N12 predicts that ScZrCoSi2 [C2/m] has an average volume per atom of 15.4 Å³ per atom.

HSE06 gives W2Ru5 [R-3m] (biaxially strained by +1.2% in the (0001) plane) an average volume per atom of 14.3 Å³ per atom.

PBEsol gives BaSr2RuSb2O6 [P3m1] an average volume per atom of 15.6 Å³ per atom.

PBEsol predicts that Zr3NiLiCuAl3 [P-62c] (under 3 GPa) has an average volume per atom of 15.9 Å³ per atom.

HSE06+D3 gives C24H20Si [P-42_1c] (biaxially strained by -0.5% in the (110) plane) an average volume per atom of 9.7 Å³ per atom. Measurements on unstrained C24H20Si (P-421c) find a volume of 10.29 Å³/atom (293 K, diffraction).

PET-OMat-S (machine-learned potential) predicts that In3Al2Ga2P2As5 [Cm] has an average volume per atom of 25.2 Å³ per atom.

PBEsol predicts that Li2O [Pnma] (at 4 GPa) has an average volume per atom of 7.3 Å³ per atom. In experiments on Li2O (Fm-3m) at ambient pressure, the volume is 8.22 Å³/atom (diffraction).

r2SCAN predicts that Ga5AlSb4As2 [Cm] has an average volume per atom of 26.8 Å³ per atom.

PET-OMAD-S+D3(BJ) (machine-learned potential) gives ordered BiSe1.75S0.25 [Cm] (uniaxially strained by -2.4% along [010]) an average volume per atom of 24.3 Å³ per atom.

r2SCAN+D3(BJ) gives NbOBrI2 [C2/m] (under 2 GPa) an average volume per atom of 27.1 Å³ per atom.

PBEsol gives BaMgAg2As2O8 [P-3] an average volume per atom of 13.4 Å³ per atom.

rev-vdW-DF2 gives RhMnSe4 [C2/m] an average volume per atom of 19.6 Å³ per atom.